Computed values

AuSn (No. 187), same cell size and shape as AuAl / LDA / density of states within about 0.2 eV of the Fermi level: 0.445 states/eV per atom
SrAuZn2Sn (No. 44) / N12 / density of states within about 0.2 eV of the Fermi level: 0.436 states/eV per atom
Au3Pd (No. 194) / r2SCAN+rVV10 / density of states within about 0.2 eV of the Fermi level: 0.293 states/eV per atom
Co2Al2Ge (No. 164) / LDA / density of states within about 0.2 eV of the Fermi level: 0.623 states/eV per atom
Y2ZnGa (No. 38) / r2SCAN+SOC / density of states within about 0.2 eV of the Fermi level: 0.857 states/eV per atom / mean Fermi velocity: 2.979 10⁵ m/s
Li5Pd (No. 189) / HSE06 / density of states within about 0.2 eV of the Fermi level: 0.296 states/eV per atom
NbW2Pt3 (No. 123) / r2SCAN+SOC / density of states within about 0.2 eV of the Fermi level: 0.674 states/eV per atom
Ti3Mo5 (No. 99) / LDA (remark: doubtful) / density of states within about 0.2 eV of the Fermi level: 0.987 states/eV per atom
AlB2-type ZrB2 (P6/mmm), -0.8% uniaxial strain along [1-100] / PBEsol / density of states within about 0.2 eV of the Fermi level: 0.100 states/eV per atom / energy relative to the unstrained cell: 1.132 meV/atom / uniaxial stress, positive in tension: -4.521 GPa
InTiAl2Sb4 (No. 82) / PBEsol (remark: doubtful) / density of states within about 0.2 eV of the Fermi level: 0.441 states/eV per atom
YScPd2 (No. 225) / r2SCAN / density of states within about 0.2 eV of the Fermi level: 0.602 states/eV per atom / mean Fermi velocity: 6.642 10⁵ m/s / Drude plasma energy (mean over directions): 6.554 eV / resistivity times mean free path, ρλ (mean over directions): 8.488 10⁻¹⁶ Ω m²
copper germanide (Cu3Ge) (No. 221) / vdW-DF3-opt2 / density of states within about 0.2 eV of the Fermi level: 0.319 states/eV per atom / mean Fermi velocity: 9.724 10⁵ m/s
Hf3TiCN3 (P4/mmm), on the lattice of Hf3ZrCN3 / HISS / density of states within about 0.2 eV of the Fermi level: 0.256 states/eV per atom
MoCu2Al (No. 10), same cell size and shape as TiCu2Al / r2SCAN / density of states within about 0.2 eV of the Fermi level: 0.500 states/eV per atom / Drude plasma energy (mean over directions): 4.429 eV / resistivity times mean free path, ρλ (mean over directions): 12.48 10⁻¹⁶ Ω m²
AgCu5 (No. 123), ε_[110] = -0.75%, uniaxial / PBEsol / density of states within about 0.2 eV of the Fermi level: 0.297 states/eV per atom
iridium (Ir) / LDA / density of states within about 0.2 eV of the Fermi level: 0.878 states/eV per atom / mean Fermi velocity: 8.220 10⁵ m/s
La2PdCuGe2 (No. 187) / r2SCAN+SOC / density of states within about 0.2 eV of the Fermi level: 0.488 states/eV per atom
Ti4C2AsSe (No. 187) / PBEsol / density of states within about 0.2 eV of the Fermi level: 0.462 states/eV per atom / shear modulus (Hill average): 111.1 GPa / Young's modulus (Hill average): 276.8 GPa / elastic constant C11: 286.9 GPa / elastic constant C12: 122.0 GPa / elastic constant C13: 123.1 GPa
Zr2Ti2PbSb (No. 107) / r2SCAN+SOC / density of states within about 0.2 eV of the Fermi level: 0.793 states/eV per atom
AuAg5 (P-62m) / HSE06 / density of states within about 0.2 eV of the Fermi level: 0.238 states/eV per atom
1T-TaSe2 (P-3m1) / vdW-DF-cx / density of states within about 0.2 eV of the Fermi level: 0.491 states/eV per atom / mean Fermi velocity: 5.639 10⁵ m/s
ruthenium diboride (RuB2) (No. 59), ε_biax = +1% in the (010) plane, all other strains zero / PBEsol / density of states within about 0.2 eV of the Fermi level: 0.224 states/eV per atom / Drude plasma energy (mean over directions): 3.550 eV / resistivity times mean free path, ρλ (mean over directions): 18.98 10⁻¹⁶ Ω m² / energy relative to the unstrained cell: 4.031 meV/atom / mean in-plane stress, positive in tension: 7.108 GPa
Ba2InSn3 (No. 8) / r2SCAN / density of states within about 0.2 eV of the Fermi level: 0.497 states/eV per atom
InTi2C (No. 160), same cell size and shape as MgTi2C / r2SCAN / density of states within about 0.2 eV of the Fermi level: 0.354 states/eV per atom / mean Fermi velocity: 4.027 10⁵ m/s
TiNbSi3C5 (No. 156) / r2SCAN / density of states within about 0.2 eV of the Fermi level: 0.415 states/eV per atom
TiCu3 (P63/mmc) / r2SCAN+SOC / density of states within about 0.2 eV of the Fermi level: 0.915 states/eV per atom
Y3RuAu2 (P4/mmm) / r2SCAN+rVV10 / density of states within about 0.2 eV of the Fermi level: 0.551 states/eV per atom
Zn2Sc6O (No. 225) / r2SCAN / density of states within about 0.2 eV of the Fermi level: 0.863 states/eV per atom
CoPt3 (No. 221) / r2SCAN+rVV10 / density of states within about 0.2 eV of the Fermi level: 0.744 states/eV per atom / mean Fermi velocity: 4.174 10⁵ m/s / spin polarisation near the Fermi level: -15.36 % / largest spin moment on one atom: 2.246 μB [experiment: ordered moment = 1.64 μB (for Co, polarized neutron diffraction)]
TaNb2Ga (No. 123) / HSE06 / density of states within about 0.2 eV of the Fermi level: 0.377 states/eV per atom / mean Fermi velocity: 3.868 10⁵ m/s / shear modulus (Hill average): 85.10 GPa / Young's modulus (Hill average): 221.4 GPa / elastic constant C11: 289.3 GPa / elastic constant C12: 156.9 GPa
VW (No. 65) / HSE06 / density of states within about 0.2 eV of the Fermi level: 0.696 states/eV per atom / mean Fermi velocity: 6.127 10⁵ m/s
ordered Ta0.5Nb0.5Pd (No. 99), same cell size and shape as TaVPd2 / LDA / density of states within about 0.2 eV of the Fermi level: 0.658 states/eV per atom / mean Fermi velocity: 4.077 10⁵ m/s